Computed values

Q: What does BEEF-vdW give for Zr3CoNi2Al3 (space group P-62m)?
A: The formation energy is -0.61 eV per atom.

Q: What does r2SCAN meta-GGA give for HgZn3TeS3 (space group Cm)?
A: The energy of mixing from HgZn3S4 and HgZn3Te4 in the Cm structure is 30.23 meV/atom.

Q: What does HSE06 hybrid DFT give for Co2Ga3 (space group No. 164)?
A: The calculated band gap is 0.00 eV.

Task: estimate the MACE-MPA-0 (machine-learned potential) result for ordered In0.125Ga0.375Al0.5As (space group No. 160) (remark: without LO-TO splitting).
Answer: highest zone-center phonon 345 cm⁻¹

Task: estimate the mTASK result for Mg2GeSiP4 (space group I-4).
Answer: calculated smallest direct gap 2.648 eV

Task: estimate the DFT (PBEsol) result for ordered In0.375Ga0.625P0.25As0.75 (space group No. 160).
Answer: lowest optical phonon at the zone centre (negative if imaginary) 25.91 cm⁻¹

Q: What does r2SCAN meta-GGA give for CMn3Zn (space group No. 221) ((110) in-plane biaxial strain of -2.4%) (remark: without LO-TO splitting)?
A: The highest zone-center phonon is 731 cm⁻¹.

Task: estimate the ωB97X result for O2SeY2 (space group No. 164) (under uniaxial strain of -2% in the [11-20] direction).
Answer: calculated band gap 7.72 eV

Task: estimate the r2SCAN meta-GGA result for Li2O4PbZn (space group No. 121).
Answer: hole mass (harmonic mean over directions) 1.017 m_e

Task: estimate the r2SCAN+rVV10 result for Ag3CuNi (space group No. 8) (at 8 gigapascals).
Answer: density of states within about 0.2 eV of the Fermi level 0.387 states/eV per atom

Q: What does r2SCAN meta-GGA give for BaMgAl3 (space group I-4m2) (remark: without LO-TO splitting)?
A: The highest zone-center phonon is 310 cm⁻¹.

Q: What does vdW-DF3-opt2 give for AlNaS4Zn2 (space group No. 121)?
A: The lowest optical phonon at the zone centre (negative if imaginary) is 82.85 cm⁻¹.

Q: What does BEEF-vdW give for SrMgPtGe2 (space group I-4m2)?
A: The bulk modulus is 64 GPa.

Task: estimate the PET-MAD-S 1.6 (machine-learned potential) result for CaRhZn2 (space group No. 160).
Answer: lowest optical phonon at the zone centre (negative if imaginary) 72.94 cm⁻¹

Q: What does SevenNet-0 (machine-learned potential) give for MgBeGeSiAs4 (space group I-4)?
A: The volume is 22.2 Å³ per atom.

In experiments on LiSi (I41/a), the volume is 15.70 Å³/atom (293 K, diffraction).
Q: What does rev-vdW-DF2 give for LiSi (space group No. 156)?
A: The volume is 17.6 Å³ per atom.